First-principles data

Formula & Symmetry & Functional & Result & measured \\
\hline
TiCl3 & C2/m & r²SCAN+rVV10 & largest site-resolved magnetic moment 0.76 Bohr magnetons; Js 0.13 T; min(E_non-FM) − EFM 0.0 meV per magnetic atom & - \\
BiNaO₂ & #105 & r²SCAN+rVV10 & volume per atom 15.1 Å3/atom & BiNaO2 (C2/c): volume 15.60 Å³/atom (diffraction) \\
FeCl3 & C2/c & r²SCAN+U+rVV10 & ΔEf -0.99 eV/atom & FeCl3 (R-3): formation enthalpy -96.4 kcal/mol, or -1.05 eV/atom (291 K) \\
CaMnTc2O6 & Pc & DFT-HSE06 & largest site-resolved magnetic moment 4.19 Bohr magnetons; Js 0.00 T; min(E_non-FM) − EFM -155 meV per magnetic atom & - \\
YNaTe₂ & #141 & r²SCAN+rVV10 & ΔEf -1.54 eV/atom & - \\
PtMnCl₆ & #225 & DFT-r2SCAN & volume per atom 27.6 Å3/atom & - \\
Lu3Pt5Al6 & Immm & DFT-r2SCAN & net magnetization 0.00 μB/atom & - \\
TlMg2Br6 & P-1 & r²SCAN+rVV10 & volume per atom 29.3 Å3/atom & - \\